According to LDA, IrAsTe in Pmn21, No. 31 has a mean atomic volume of 20 A^3/atom.

According to SevenNet-l3i5 (machine-learned potential), RhCo5 in P4/mmm has a mean atomic volume of 11 A^3/atom.

At the HISS level, La4Ru4Si3Ge in I4mm, No. 107 shows a mean atomic volume of 22 A^3/atom.

According to r²SCAN, rhombohedral germanium telluride (ε_[1-100] = -0.5%, uniaxial) has a mean atomic volume of 28 A^3/atom. Measurements on unstrained GeTe (Fm-3m) find a volume of 27.27 Å³/atom (diffraction).